| formula | symmetry | system | lab value | method | remark | result |
|---|---|---|---|---|---|---|
| AlGaO3 | R32, rhombohedral | - | AlGaO3 (alloy, R-3c): band gap 6.45 eV (film, XPS energy-loss onset) | DFT (PBE) | - | calculated band gap 3.73 eV |
| Ti2HfN3 | C2/m, monoclinic | +3% (001) biaxial strain | - | DFT (PBEsol) | - | lattice constant a 13.70 Å; lattice constant b 3.149 Å; lattice constant c 5.999 Å; density 8.357 g/cm³; mean distance to the nearest neighbour 2.137 Å; shortest distance from Ti to its first shell of neighbours 2.081 Å |
| CsSnCl2Br | P4/mmm | +3% biaxial strain in the (001) plane | - | r2SCAN meta-GGA | - | strain normal to the (001) plane -0.890 % |
| zinc-blende ZnS | F-43m | +3.6% shear strain between [001] and [110] | - | PET-MAD-S 1.6+D3(BJ) (machine-learned potential) | - | energy relative to the unstrained cell 3.687 meV/atom; shear stress 1.724 GPa |
| GeSi15 | Amm2, orthorhombic | +0.5% (010) biaxial strain | - | optB88-vdW | - | calculated smallest direct gap 0.842 eV |
| Li8SiGeO8 | Amm2, orthorhombic | under uniaxial strain of -1.6% in the [010] direction | - | DFT (PBE) | - | mean electron mass 0.65 m_e |
| Cu | Fm-3m | +0.8% uniaxial strain along [111] | - | DFT (PBEsol) | - | density of states within about 0.2 eV of the Fermi level 0.299 states/eV per atom; mean Fermi velocity 10.86 10⁵ m/s; energy relative to the unstrained cell 0.112 meV/atom |
| Hf4TiCN4 | R3m | +0.75% uniaxial strain along [11-20] | - | DFT (PBE) | - | volume 11.5 Å³/atom |
| Ni9FeMn2 | Cmmm, orthorhombic | - | - | DFT-LDA | - | density of states within about 0.4 eV of the Fermi level 1.014 states/eV per atom; spin polarisation near the Fermi level 2.08 %; largest spin moment on one atom 2.889 μB |
| Fe7Zn5C3 | Pmma | - | - | DFT (PBE) | - | energy of formation 0.10 eV/atom |
| CaS3 | Pmm2 | - | - | DFT-LDA | doubtful | density of states within about 0.2 eV of the Fermi level 0.160 states/eV per atom |
| AlGa2ScO6 | P4/mmm, tetragonal | at a pressure of 9 GPa | - | DFT (PBEsol) | - | density of states within about 0.2 eV of the Fermi level 0.548 states/eV per atom |
| PdFe | P6_3/mmc, hexagonal | +2% (0001) biaxial strain | - | DFT (PBEsol) | doubtful | energy relative to the unstrained cell 11.17 meV/atom |
| RbCr3P5O19 | Cm | - | - | PBE+U | - | energy of formation -2.48 eV/atom |
| wurtzite CdTe | - | at a pressure of 1.5 GPa | - | r2SCAN meta-GGA | - | lowest optical phonon at the zone centre (negative if imaginary) 25.16 cm⁻¹ |
| Pb3C2Ge | P3m1, trigonal | - | - | DFT-LDA | doubtful: it includes the strain energy of another functional's geometry | energy of formation 1.24 eV/atom |
| NbVO4 | I-4m2, tetragonal | - | - | DFT (PBE) | - | net moment 0.31 μB/atom |
| PdPtGeSi | Pm | - | - | r2SCAN meta-GGA | - | density of states at the Fermi level 0.249 states/eV per atom |
| InTeI | P2_1/c, monoclinic | - | - | PET-OMAD-S (machine-learned potential) | doubtful: it includes the strain energy of another functional's geometry | energy of formation -0.46 eV/atom |
| orthorhombic PVO4 | Cmcm, orthorhombic | - | ordered moment 0.8 μB (for V, 2 K, neutron powder diffraction) | r2SCAN meta-GGA | - | largest spin moment on one atom 1.888 μB |
| rutile VO2 | P42/mnm | - | - | DFT (PBEsol) | - | density of states within about 0.2 eV of the Fermi level 0.507 states/eV per atom; spin polarisation near the Fermi level 82.87 %; largest spin moment on one atom 1.016 μB |
| rutile TiO2 | - | - | TiO2 (anatase, I41/amd): hole mass 0.8 m_e | PW91 | - | hole mass (harmonic mean over directions) 3.393 m_e |
| SnZrSrBaO6 | F-43m, cubic | - | - | RPBE | - | calculated smallest direct gap 4.335 eV |
| rutile GeO2 | P42/mnm | at 3 GPa | GeO2 (rutile, P42/mnm) at ambient pressure: band gap 4.68 eV | GW (G0W0@PBE) | - | calculated smallest direct gap 3.841 eV |